Ba₃Lu₂O₆ (Cmce) / hybrid DFT (HSE06) / calculated minimum direct energy gap 3.91 eV / calculated band gap with SOC 3.91 eV / ρ 7.17 g/cm³ / E_compound − E_competing phases 20 meV per atom
Sr3UO6 (P21/c) / DFT (r2SCAN) / cell volume per atom 16.2 Å³/atom [experiment: volume = 16.09 Å³/atom (diffraction)]